Computed values

Calculations on monoclinic PbSnI₄ [C2/m] with HSE06+D3 yield a calculated VBM–CBM gap of 2.47 eV.

With r2SCAN+rVV10, we obtain for orthorhombic K₂NbOBr₅ [Imm2] a net magnetization of 0.00 μB/atom.

With r2SCAN, from the optical spectrum, we obtain for rhombohedral Li₅BaHg₂ [R3̄m] (wavelength: 555, thickness: 10) a plasma frequency ωp of the free electrons of 4.08 eV.

Calculations on cubic GaAsO₄ [P4̄3n] with HSE06 yield a calculated minimum direct band gap of 5.78 eV, a density of 2.77 g/cm3 and an energy relative to competing phases of 15 meV/atom. When GaAsO4 (hexagonal, P3121) is measured, the density is 4.2 g/cm³.

With r²SCAN, we obtain for orthorhombic CsSmHf₂O₆ [Pmc2₁] a low-frequency dielectric constant of 26.4.

Calculations on hexagonal Ba₂RhGe [P6̄m2] with r²SCAN yield a net magnetization of 0.00 μB/atom.

With r²SCAN, we obtain for trigonal Mg₂Ti₄C₃O₃ [P3̄m1] a formation energy of -1.97 eV atom⁻¹.

With r2SCAN+rVV10, we obtain for trigonal Mg₃Ga₄S₉ [P3̄m1] an energy separation between the highest and second-highest valence bands at the VBM k-point of 0.00 eV, a smallest splitting between the lowest and next conduction bands near the conduction band minimum of 0.09 eV, a minimum energy spacing between the highest and second-highest valence bands near the band edge of 0.00 eV and a mean conduction-band effective mass parallel to the layers of 0.20 mₑ.

With r2SCAN+rVV10, we obtain for Sr2Bi3Sb3 [P4mm] an atomic volume of 30.2 Å^3/atom.

With PBEsol, we obtain for tetragonal LaB₂C₂ [I4/mcm] an αK_T (PBEsol, 300 K) of 2.32 MPa/K.

With r²SCAN, we obtain for t-LaVO₄ an atomic volume of 15.2 Å^3/atom. As measured, LaVO4 (P21/c) has a volume of 13.90 Å³/atom (293 K, diffraction).

Calculations on HfTa8 [I4/mmm] with r²SCAN yield a density of 16.22 g/cm3, a cohesive energy of the solid of 7.74 eV atom⁻¹ and a DOS at the Fermi level of 1.40 per eV per atom.

Calculations on rhombohedral RbBiF₄ [R3̄m] with HSE06 yield a calculated minimum direct band gap of 6.12 eV.

Calculations on K4BeSb2 [R-3m] (temperature: 300) with Boltzmann equation in PET-MAD, on a structure that the potential relaxed and DFT didn't yield an average phonon thermal conductivity at 300 K from Boltzmann transport with an ML potential of 1.09 W/m·K, a maximum directional lattice thermal conductivity κ_lat at T = 300 K (BTE with MLIP force constants) of 1.13 W/m·K, a κL along the lowest-κ direction at 300 K (MLIP, BTE) of 1.03 W/m·K, a κL,max/κL,min at 300 K (MLIP, BTE) of 1.10, an average isotopically pure lattice thermal conductivity at 300 K (BTE, machine-learning potential) of 1.10 W/m·K and a mean frequency-normalised phonon linewidth at 300 K from MLIP-based Boltzmann transport of 3.8 %.

Calculations on CsNO2 [Amm2] with r2SCAN+rVV10 yield a pressure derivative of the average refractive index (dn/dP) of 23.29 10⁻³ per GPa, a maximum acousto-optic figure of merit M2 for longitudinal waves of 18.78 10⁻¹⁵ s³/kg and a maximum Brillouin figure of merit n⁷p²/(ρv) of 504.3 10⁻⁹ m² s/kg.

Calculations on lithium niobate-type MgTiO₃ with r²SCAN yield an electronic part of the relative permittivity (εel) of 4.69, a frequency of the lowest Γ-point optical mode of 250 cm-1 and a wavenumber of the highest vibrational mode at the Brillouin zone center with TO–LO splitting of 834 cm-1.

Calculations on Ti2O3 [C2/m] with r2SCAN+rVV10 yield a smallest principal plasma frequency ħω_p of 0.87 eV, a solar-weighted absorptance of a planar surface of 48 %, a −Re(ε)/Im(ε) at a wavelength of 633 nm of 0.22, a spectral reflectance at 633 nm of 47 %, a difference in reflectivity between polarization directions at a wavelength of 633 nm of 31 points and a visible light transmittance of a film 10 nm thick of 53 %.

With r2SCAN+rVV10, we obtain for ThTe3 [P21/m] a density of 7.15 g/cm3, an energy relative to competing phases of -24 meV/atom and a cohesive energy of the solid of 4.63 eV atom⁻¹. In the lab, it shows a density of 7.4 g/cm³ (ZrSe3 type, monoclinic, measured density, direct density measurement).

With r²SCAN, we obtain for monoclinic Sr₂Ca₂SnS₅ [C2] an atomic volume of 25.5 Å^3/atom.

With PBEsol, quasi-harmonic to first order, we obtain for LuAu2Si2 [I4/mmm] a direction-averaged linear CTE at 300 K from PBEsol of 14.8 ×10⁻⁶ K⁻¹, an average linear thermal expansion coefficient from 300 to 1000 K calculated with PBEsol of 15.4 ×10⁻⁶ K⁻¹ and an average Grüneisen parameter at 300 K (PBEsol) of 2.58.

Calculations on cubic K₈Li₆Be₆GeF₃₀ [Pm3̄] with HSE06 yield a calculated VBM–CBM gap of 8.50 eV.

With Boltzmann equation in PET-OMat, on a structure that the potential relaxed and DFT didn't, we obtain for RuSbAs [P21/c] (temperature: 300) a relative coherence contribution to the lattice thermal conductivity at 300 K (BTE, machine-learned potential) of 1 %, a four-phonon scattering rate normalized to the total rate for heat-carrying phonons at 300 K (BTE with MLP force constants) of 4 % and a mean free path above which phonons carry half of the heat at 300 K (Boltzmann transport, machine-learned potential) of 65.7 nm.

With r²SCAN, we obtain for MoPN [P63mc] a net magnetization of 0.00 μB/atom.

With r2SCAN+D4, we obtain for trigonal MoPoO₄(TeO₃) [P3m1] a density of 5.86 g/cm3.

With r²SCAN, we obtain for NaOs2Si2 [I4/mmm] a formation energy of -0.21 eV atom⁻¹.

With HSE06, we obtain for Cs4MgP2 [R-3m] a calculated VBM–CBM gap of 1.16 eV.

With r²SCAN, we obtain for monoclinic Cs₃CuTiS₄ [C2] an atomic volume of 34.7 Å^3/atom.

With r²SCAN, we obtain for orthorhombic TiSnO₄ [Cmmm] a calculated Kane parameter Ep for the transition across the lowest direct bandgap of 0.00 eV.

With r2SCAN, with a core hole, we obtain for monoclinic KC₂O₃F₃ [Cm] (element: O) an average O 1s core-electron binding energy (CEBE) in the core-hole approach of 531.31 eV and a site-to-site spread in O 1s binding energy (max − min) of 2.98 eV.

Calculations on monoclinic CdSb₂S₃I₂ [C2/m] with r2SCAN+rVV10 yield an electron effective mass for density of states calculations of 1.17 mₑ, a minimum directional electron effective mass of 0.16 mₑ, an electron effective mass in the heaviest direction of 4.33 mₑ, an energy separation to the next conduction band at the CBM of 0.45 eV, a valence-band DOS effective mass of 2.00 mₑ and a mh* along the lightest direction of 0.30 mₑ.

Calculations on tetragonal KNaAl₂Te₄ [I422] with r²SCAN yield a net magnetization of 0.00 μB/atom.

With PBEsol, harmonic, we obtain for orthorhombic CaGa [Cmcm] a minimum PBEsol ω_opt at Γ (< 0 if imaginary) of 111 cm-1, a highest Γ-point phonon frequency without LO-TO splitting (PBEsol) of 216 cm-1, a lowest phonon frequency at cell-doubling q-points (PBEsol, negative if imaginary) of 43 cm-1, a PBEsol minimum phonon frequency ω_min (negative if imaginary, otherwise set to 0) of 0 cm-1, a maximum lattice vibrational frequency at the PBEsol level of 216 cm-1 and an average phonon frequency (PBEsol) of 134 cm-1.